At the HSE level, monoclinic Ag7Zn3 (No. 12) ((001) biaxial strain, ε = -3%) shows a theoretical band gap of 0.00 eV.
At the HSE level, trigonal In3GaN3Sb (No. 156) (in the unit cell of In3AlN3Sb) shows a theoretical band gap of 0.00 eV.
According to HSE, monoclinic Sr2LuInTe4 (No. 10) (ordered, space group P2/m, 46% unlike pairs) has a theoretical band gap of 0.38 eV.
At the HSE level, rhombohedral LuYAsSb (No. 160) shows a theoretical band gap of 0.00 eV.
At the evGW0@r2SCAN level, KAgO2 (Cmcm) shows a theoretical band gap of 3.46 eV.
According to HSE12s, monoclinic Hf2CoAl4 (No. 8) has a theoretical band gap of 0.00 eV.
At the LDA level, a sheet of Hf4ZrSe10 shows a theoretical band gap of 0.55 eV.
At the GW (G0W0@r2SCAN) level, orthorhombic Al5N3O3 (No. 25) shows a theoretical band gap of 5.72 eV.
According to HSE, tetragonal HfOs4Zn2Ge (No. 123) has a theoretical band gap of 0.00 eV.
According to HSE, cubic Cs2RbAsF6 (No. 225) ((110) biaxial strain, ε = -1.2%) has a theoretical band gap of 5.76 eV.
According to HSE06+D3, monoclinic C2H6Zn (No. 14) (under 1 GPa) has a theoretical band gap of 5.57 eV.
At the GW (G0W0@PBE) level, Zr (Fm-3m) shows a theoretical band gap of 0.00 eV. Experiment gives Zr (P63/mmc) a band gap of 0 eV (a metal, no gap).
According to HSE, cubic Cr3Mo5 (No. 229) has a theoretical band gap of 0.00 eV.
According to B1WC, monoclinic RuO4 (No. 15) has a theoretical band gap of 3.56 eV.
At the HSE level, monoclinic Tl2AsGeH (No. 11) shows a theoretical band gap of 0.00 eV.
According to HSE, HgCd3S3Te (P3m1) (on the lattice of HgZn3S3Te) has a theoretical band gap of 0.35 eV.
According to LDA, monoclinic CsAlS2 (No. 15) (uniaxially strained by -0.75% along [010]) has a theoretical band gap of 3.19 eV.
According to DD-RSH-CAM, monoclinic Al2TeSe4 (No. 12) has a theoretical band gap of 2.28 eV.
According to HSE, trigonal ordered Mo0.5W0.5Al5 (No. 149) has a theoretical band gap of 0.00 eV.
According to LAK, hexagonal LaCdPb (No. 186) has a theoretical band gap of 0.00 eV.
According to r²SCAN, InGaBi2 (Fdd2) has a theoretical band gap of 0.00 eV.
At the DD-RSH-CAM level, orthorhombic NbOBr3 (No. 39) shows a theoretical band gap of 3.95 eV.
At the GGA-PBEsol level, tetragonal Hf4Fe3Pt (No. 123) shows a theoretical band gap of 0.00 eV.
At the HSE level, cubic Sr2LuFeO6 (No. 225) ((001) biaxial strain, ε = +2%) (remark: not the ground state) shows a theoretical band gap of 1.40 eV.